Computed values

cubic calcium metagermanate perovskite by rigid-ion Morse (force field) => V/N 10.5 Å³/atom; vs expt.: CaGeO3 (Pnma): volume 10.32 Å³/atom (diffraction)
tetragonal Ag2 Be1 Sn1 Te4 (#121) by PBEsol => V/N 29.4 Å³/atom